Simulation summary

Within DFT-HSE06, AgBC4N4 [P-43m] (remark: doubtful) is found to have a hole mass (harmonic mean over directions) of 5.077 m_e.
Within DFT-r2SCAN, Na4GaCl5 [#12] (biaxial ε∥ = -1%, (001) plane) is found to have a hole mass (harmonic mean over directions) of 2.184 m_e, an energy relative to the unstrained cell of 1.013 meV/atom and a mean in-plane stress, positive in tension of -0.499 GPa.
Within r2SCAN+D3(BJ), Ta2Te3 [#12] (biaxial ε∥ = -1%, (001) plane) is found to have a volume of 26 Å³/atom. Measurements on unstrained Ta2Te3 (C2/m) find a volume of 25.83 Å³/atom (diffraction).
VTaMoIr [F-43m] was studied in PET-OMat-S (machine-learned potential), where its energy of formation equals -0.3 eV/atom.
Within DFT-HSE06, HfTi2Pd4Sb4 [#40] is found to have a calculated smallest direct gap of 0.980 eV.
Mg2TaSe3 [#164] was studied in SevenNet-0 (machine-learned potential), where its elastic constant C44 equals 41.46 GPa, its Poisson's ratio (Hill average) equals 0.361, its longitudinal speed of sound in a polycrystal equals 4.679 km/s, its transverse speed of sound in a polycrystal equals 2.183 km/s and its elastic Debye temperature equals 273.6 K.
Within DFT-r2SCAN, Sr4BaO5 [#87] (remark: without LO-TO splitting) is found to have a top optical phonon of 362 cm-1.
MgC4O4 [#141] was studied in DFT-r2SCAN, where its mean electron mass equals 1.51 m_e.
Ti2TaSi3 [#65] was studied in PBEsol+DMFT, where its largest lasting moment of a d shell in the paramagnet equals 0.126 μB, its largest instantaneous moment of a d shell equals 1.600 μB and its mass enhancement of the quasiparticles equals 1.105.
Within mBEEF, MgBeSi2As4 [I-4] is found to have a volume of 21 Å³/atom.
Within DFT-PBEsol, PbCd4S5 [#160] is found to have a hole mass (harmonic mean over directions) of 1.052 m_e.
SiGeO4 [#4] was studied in DFT-HSE06, where its energy of formation equals -2.4 eV/atom.
PtZn2Ga [#194] was studied in DFT-r2SCAN (remark: doubtful: the k-mesh, or the interpolation on it, may be too coarse), where its density of states within about 0.2 eV of the Fermi level equals 0.213 states/eV per atom.
Within DFT-r2SCAN, VFeIr2 [#47] (remark: doubtful) is found to have a density of states within about 0.2 eV of the Fermi level of 0.734 states/eV per atom, a mean Fermi velocity of 3.847 10⁵ m/s, a spin polarisation near the Fermi level of -51.40 %, a shear modulus (Hill average) of 119.1 GPa, a Young's modulus (Hill average) of 310.0 GPa and a largest spin moment on one atom of 3.195 μB.
Within DFT (LDA), Al [#229] (pressurized to 5 GPa) is found to have a volume of 15 Å³/atom. In experiments on Al (Fm-3m) at ambient pressure, the volume is 16.41 Å³/atom (diffraction).
Within DFT-PBEsol, Lu6TaO12 [#148] is found to have a density of states within about 0.4 eV of the Fermi level of 0.485 states/eV per atom.
Within DFT-HSE06, NaLiV2S4 [#164] is found to have a mean electron mass of 0.57 m_e.
Within DFT-r2SCAN, Mg2Cd5STe6 [#8] is found to have an energy of formation of -0.7 eV/atom.
Within TM, La6CuAgAl6Si4 [P-62m] is found to have a density of states within about 0.4 eV of the Fermi level of 0.465 states/eV per atom.
rutile-type PdF2 (relaxed from the rutile structure) was studied in vdW-DF2, where its energy of formation equals -1.4 eV/atom. Experiment gives PdF2 (P42/mnm) a formation enthalpy of -495 kJ/mol (at 298 K, by solution calorimetry).
TiCrAl6 [#123] was studied in LDA+SOC, where its net moment equals 0.1 μB/atom.
HfTa2Pt2S10 [C2/m] (at 1.5 GPa) was studied in rev-vdW-DF2, where its volume equals 19 Å³/atom.
Ce2ZrO6 [#164] was studied in DFT-PBEsol, where its volume equals 12 Å³/atom.
Within PET-OMat-S (machine-learned potential), MnPd5As [#123] (biaxial ε∥ = -2%, (001) plane) (remark: not the ground state) is found to have an energy relative to the unstrained cell of 7.532 meV/atom and a mean in-plane stress, positive in tension of -4.032 GPa.